DFT results

Ni2V2O7 (021) (C2/m, #12) by r2SCAN+rVV10 (remark: about 0.8 eV less on a face of like energy) => semilocal electron affinity 5.88 eV, semilocal ionisation energy 7.49 eV
ordered Mg0.5Zn0.5O (Fd-3m, #227) by HSE => calculated least direct gap 4.68 eV; vs measured: Mg0.5Zn0.5O (alloy, P63mc): band gap = 4.5 eV (film)
RbNa2Al4Hf6N13 (P-3m1, #164) by r2SCAN+rVV10 => share of the equilibrium shape on its main form of face 64 %, elongation of the equilibrium shape 1, formation energy of a 5 nm particle -1.473 eV per atom
pyrochlore Cd2Ta2O7 by r²SCAN => volume 12.8 Å³/atom; vs measured: volume = 12.71 Å³/atom (diffraction)
In4GaSbAs4 (I-4, #82) by HSE => calculated least direct gap 0.41 eV, calculated band gap with spin-orbit coupling 0.25 eV, density 5.55 g/cm³, energy above competing phases 23 meV/atom
ordered GaSe0.75S0.25 (11-20) (P6_3mc, #186) by RPBE => adsorption energy of H by RPBE 0.19 eV
RbAc6P5Te2 (R-3m) by r²SCAN => shear modulus 31 GPa, Young's modulus 78 GPa
half-Heusler HfNiSn (F-43m, #216) by r2SCANh => calculated least direct gap 1.78 eV, calculated band gap with spin-orbit coupling 0.70 eV, density 10.60 g/cm³, energy above competing phases -223 meV/atom; vs measured: band gap = 0.49 eV (roughly, above 200 K, from the activation of conduction, on a single crystal), density = 10.5 g/cm³ (AgAsMg type, powder, X-ray density)
Mg4Cd10SiTe16 (I-42m, #121) by HSE => calculated band gap 1.54 eV
Ca2P2O7 (C2/c, #15) by r2SCAN+rVV10 => volume 12.8 Å³/atom; vs measured: Ca2P2O7 (P41): volume = 12.27 Å³/atom (diffraction)
MgIn30TcSe40S8 (001) (P1, #1) by r2SCAN+rVV10 (remark: may be polar) => surface energy 0.46 J/m2
Mg2Ti3Pd19Au4 (C2/m, #12) by r²SCAN => density 11.64 g/cm³, energy above competing phases 21 meV/atom, cohesive energy 4.36 eV/atom, states at Fermi level 0.49 per eV per atom
Sr7NiSn8O24 (P4mm) by r2SCANh => calculated band gap 2.43 eV
Bi3SnTa3WO16 (P-1, #2) by r²SCAN => bulk modulus 101 GPa
CdSe3I2 (P-1, #2) by a learned potential, on a structure that the potential relaxed and DFT didn't => volume by a learned potential, on a structure that it relaxed and DFT didn't 32.82 Å³ per atom, formation energy by a learned potential, on a structure that it relaxed and DFT didn't -0.299 eV per atom, energy above rivals by a learned potential, on a structure that it relaxed and DFT didn't 55 meV per atom
ZnBeTe2 (R3m, #160) by HSE06+D3 => volume 24.4 Å³/atom
Mg7Zn4RuF24 (Pmmm) by r²SCAN => bulk modulus 111 GPa
Pd5Bi (P-3m1, #164) by r²SCAN => shear modulus 42 GPa, Young's modulus 116 GPa
L11 PtAg (R-3m) by GGA-PBEsol => shear modulus 66 GPa, Young's modulus 178 GPa
Hf2W3Al (10-17) (R-3m, #166) by r²SCAN => surface energy 2.60 J/m2
BaB3P5 (P-421m) by GGA-PBEsol => shear modulus 53 GPa, Young's modulus 131 GPa
Pr6Dy9H4O15F11 (Cm) by r²SCAN => Young's modulus 167 GPa
Ca10As2S7 (P2_1/c, #14) by HSE => calculated band gap 1.86 eV
CsPrTeCl2 (Pnma) by r2SCAN+rVV10 => energy of formation -2.23 eV/atom
LiCuCdSiSe4 (I-4, #82) by r2SCAN+rVV10 => volume 23.0 Å³/atom
Ga4SnO8 (C2/m, #12) by HSE => energy of formation -1.89 eV/atom
AcO (R-3m) by r2SCAN+rVV10 (remark: the magnetic order is undecided) => largest atomic moment 0.07 μB, magnetisation 0.08 T, size of the spin polarisation at Fermi level 8 %
Nb2Te (P4/nmm) by r2SCAN+D4 => elongation of the equilibrium shape 1, flatness of the equilibrium shape 5.28, share of the equilibrium shape on its main form of face 73 %, mean surface energy of the equilibrium shape 0.45 J/m², formation energy of a 5 nm particle -0.228 eV per atom, sphericity of the equilibrium shape 0.61
KTi2Si4O12 (C2/m, #12) by r²SCAN => shear modulus 30 GPa, Young's modulus 78 GPa
LaTaO4 (P2/c, #13) by HSE => calculated least direct gap 5.81 eV
Nb4CoGa (P4/mcc), (001) surface, no spin by r²SCAN => surface energy 2.62 J/m2
AgAu3Sc4O8 (R-3m), (11-20) surface by GGA-PBEsol => surface energy 0.99 J/m2